DFT results

Task: estimate the PET-OMAD-S (machine-learned potential) result for ordered AlAs0.5Sb0.5 (space group No. 8) (ordered Cm structure with 61% unlike-atom pairs).
Answer: formation energy from the elements -0.3 eV atom⁻¹

Task: estimate the revPBE result for cubic Si3N4.
Answer: calculated energy gap 3.3 eV
In the lab, it shows a band gap of 4.8 eV (c (cubic)).

Task: estimate the PBEsol result for a two-dimensional crystal of Sn2GeSe6 (biaxial in-plane strain ε = +6%) (remark: without LO-TO splitting).
Answer: ω_max(Γ) 247 cm⁻¹

Task: estimate the PBEsol result for Sr2TiSnO6 (space group Fm-3m).
Answer: crystal density 5.764 g/cm³, mean NN distance 2.126 Å, cell parameter a 7.961 Å and average Ti-site bond length (6 nearest neighbors) 1.942 Å

Q: What does r2SCAN+D3(BJ) give for ZnCd2STe2 (space group No. 156)?
A: The bulk modulus is 48 GPa.

Task: estimate the HSE06 result for WMoS4 (space group P-6m2) (-1% biaxial strain in the (0001) plane).
Answer: calculated minimum direct energy gap 2.289 eV
When unstrained WMoS4 (alloy, P63/mmc) is measured, the smallest direct gap is 1.92 eV (80 K, reflectance).

Q: What does mBJ give for CsH2SbO4 (space group No. 4) (-1.5% (001) biaxial strain)?
A: The calculated minimum direct energy gap is 4.983 eV.

Q: What does PBEsol give for GeC3O8 (space group C2) (on the lattice of SiC3O8)?
A: The mean NN distance is 1.400 Å and the average Ge-site bond length (4 nearest neighbors) is 1.766 Å.

Task: estimate the PBE result for GaAlAsSb (space group P3m1) (-1.6% uniaxial strain along [0001]).
Answer: avg. transverse strain ε_T 0.287 %

Task: estimate the LDA result for Hg2Cd4STe5 (space group No. 156) (+2% [0001] uniaxial strain).
Answer: atomic volume 32 A^3/atom

Task: estimate the MACE-MPA-0 (machine-learned potential) result for NbPbBaKO6 (space group No. 216).
Answer: G_Hill 72.97 GPa, VRH Young's modulus 183.5 GPa, elastic constant C11 240.4 GPa, elastic constant C12 69.19 GPa, elastic constant C44 65.57 GPa and Poisson's ratio (Voigt–Reuss–Hill average) 0.258

Q: What does PBEsol give for a two-dimensional crystal of WS2 (biaxial in-plane strain ε = -1%)?
A: The mean NN distance is 2.394 Å, the distance between the outermost atomic planes is 3.160 Å, the minimum first-shell coordination distance d_min of W is 2.394 Å and the distance from tungsten to the furthest atom in its first coordination sphere is 2.394 Å.

Q: What does r2SCAN+D3(BJ) give for trigonal Te (space group No. 152) (under biaxial strain of -2.4% in the (0001) plane, other dimensions fixed)?
A: The E_strain is 5.868 meV/atom and the avg. in-plane stress (+ = tension) is -1.177 GPa.

Q: What does PBE give for Sn2CaSrO6 (space group No. 121)?
A: The electron effective mass m* is 0.29 m₀.

Q: What does PBE give for Fe2ZnSr3O6 (space group No. 123)?
A: The electronic DOS in a window of about ±0.4 eV centered on the Fermi energy is 0.321 states/eV per atom, the degree of spin polarisation around E_F is -63.77 % and the maximum local spin moment is 3.111 μ_B.

Task: estimate the PBEsol result for CdAg2Sn (space group Fm-3m).
Answer: crystal density 9.460 g/cm³, mean NN distance 2.942 Å, cell parameter a 6.795 Å and average Cd-site bond length (8 nearest neighbors) 2.942 Å

Q: What does PBE give for Bi2Cu3Ag3 (space group No. 25) (-3% (001) biaxial strain)?
A: The cell parameter a is 4.328 Å, the unit-cell edge length b is 5.631 Å, the lattice constant c is 6.206 Å, the crystal density is 10.23 g/cm³, the mean NN distance is 2.726 Å and the minimum first-shell coordination distance d_min of Ag is 2.653 Å.

Task: estimate the PBE result for LiKTe (space group No. 129) (-2% (001) biaxial strain).
Answer: cell parameter a 4.747 Å, lattice constant c 7.906 Å, crystal density 3.237 g/cm³, mean NN distance 3.079 Å, minimum first-shell coordination distance d_min of K 3.531 Å and distance from potassium to the furthest atom in its first coordination sphere 3.645 Å
As measured, unstrained LiKTe (P4/nmm) has a = 4.839 Å (Guinier X-ray powder diffraction).

Task: estimate the PBEsol result for Cu3AgZr2 (space group No. 156) (at the lattice parameters of Ti2AgCu3).
Answer: electronic DOS in a window of about ±0.2 eV centered on the Fermi energy 0.489 states/eV per atom

Task: estimate the PBE result for In3BiO6 (space group No. 146).
Answer: minimum optical phonon frequency ω_min at the Γ point (imaginary modes negative) 101.5 cm⁻¹

Task: estimate the RPBE result for Hf2Ag (space group I4/mmm) (at 1.5 GPa).
Answer: atomic volume 21 A^3/atom

Task: estimate the revTPSS result for SnCuAg (space group No. 139) (+2% [110] uniaxial strain).
Answer: electronic DOS in a window of about ±0.2 eV centered on the Fermi energy 0.329 states/eV per atom

Q: What does PET-OMAD-S (machine-learned potential) give for Al2Ga3InP2As4 (space group No. 1) (ordered P1 structure with 36% unlike-atom pairs)?
A: The energy measured from that of the P1 ordering with an unlike-pair fraction of 50% is 1.333 meV/atom.

Q: What does PBEsol give for Cd3SeTe2 (space group No. 164)?
A: The formation energy from the elements is -0.3 eV atom⁻¹.

Q: What does PBEsol give for Ag2CoPb (space group Fm-3m) (remark: not the ground state)?
A: The magnetic moment per atom is 0.4 μ_B/atom.

Task: estimate the PBEsol result for vacancy-ordered double perovskite Cs2PtCl6 (space group Fm-3m) (-0.5% uniaxial strain along [111]) (remark: without LO-TO splitting).
Answer: ω_max(Γ) 333 cm⁻¹
Experiment gives unstrained Cs2PtCl6 (Fm-3m) a highest zone-centre phonon of 335 cm⁻¹ (powder, Raman).

Task: estimate the r2SCAN result for NiRhRu (space group No. 156) (remark: doubtful).
Answer: maximum local spin moment 0.627 μ_B

Q: What does optB88-vdW give for Ti2MoHfO8 (space group No. 65)?
A: The calculated energy gap is 0.0 eV.

Q: What does LDA give for Zn2GeSe3 (space group No. 156)?
A: The calculated minimum direct energy gap is 1.272 eV.

Q: What does PBEsol give for SnKO3 (space group No. 99)?
A: The atomic volume is 17 A^3/atom.

Q: What does HSE06 give for MoWSe2Te2 (space group No. 156) (+3% (0001) biaxial strain)?
A: The calculated energy gap is 0.7 eV.

Task: estimate the PBEsol result for In3AlB2N6 (space group Cm) (at 2.5 GPa).
Answer: direction-averaged hole mass m_h (harmonic mean) 0.409 m₀